monoclinic W2NbMo5 (space group C2/m) by r2SCAN => atomic volume 16.0 Å³ per atom
Rb2MgCdAs2 (space group P-4m2), on the lattice of K2MgCdAs2 by PBEsol+D3(BJ) => computed minimum direct energy gap 0.968 eV
rhombohedral HfZr3F8 (space group R3m) by r2SCAN+D3(BJ) => electron band mass 0.90 m_e
tetragonal Sn4PbSe5 (space group I4/m) by PBEsol => unit cell dimension a 9.466 Å, unit-cell parameter c 5.980 Å, density 6.674 g/cm^3, ⟨dNN⟩ 2.965 Å, shortest center-to-vertex distance in the Sn coordination polyhedron 2.958 Å, first-shell Sn bond distance (max.) 2.997 Å
rhombohedral ScZn2SbO6 (space group R3) by r2SCAN (remark: without LO-TO splitting) => top zone-centre optical mode 720 cm^-1
tetragonal Lu3Zn2Ga (space group P4/mmm) by r2SCAN => atomic volume 20.7 Å³ per atom
monoclinic Ba3Pd3Zn3GaSi2 (space group Cm) by PET-OMAD-S (machine-learned potential) => transverse elastic wave velocity in the polycrystal 1.747 km/s, θD^el 204.9 K
tetragonal TiSnO4 (space group I-4m2) by PBEsol => isotropic shear modulus μ (Hill approximation) 45.99 GPa, E_Hill 127.0 GPa, maximum zone-centre phonon frequency ω_max of the modelled cell 785.0 cm^-1, alloy formation enthalpy from the I41/amd parent compounds TiO2 and SnO2 39.02 meV/atom, Poisson's ratio from the Hill-averaged bulk and shear moduli 0.381, longitudinal wave velocity of the polycrystalline aggregate 6.893 km/s
cubic HfFeIrZn (space group F-43m) by LDA => magnetic moment 0.17 μB per atom
α-SnS (space group Pnma), at a pressure of 1.5 GPa by HSE06 => computed E_gap 1.14 eV; vs measured: SnS (orthorhombic, Pnma) at ambient pressure: band gap 1.08 eV
cubic Mg4SnGeO8 (space group F-43m) by HLE16 (remark: doubtful) => direction-averaged hole mass mh (harmonic mean) 1.194 m_e
cubic Sr2InTaO6 (space group Fm-3m) by SCAN => atomic volume 13.6 Å³ per atom; vs measured: volume 13.84 Å³/atom (diffraction)
BaSr2Ca2O5 (space group C2/m) by vdW-DF-cx => atomic volume 16.5 Å³ per atom
PtSi2 (space group Fm-3m) by PBEsol => atomic volume 15.9 Å³ per atom
tetragonal Rb2CsNbSe4 (space group I-42m) by SevenNet-0 (machine-learned potential) (remark: doubtful: it relaxed to a cell whose proportions differ from the given one's by over 8%; without LO-TO splitting) => top zone-centre optical mode 309 cm^-1
orthorhombic MoWB (space group Cmcm) by r2SCAN+SOC => atomic volume 12.2 Å³ per atom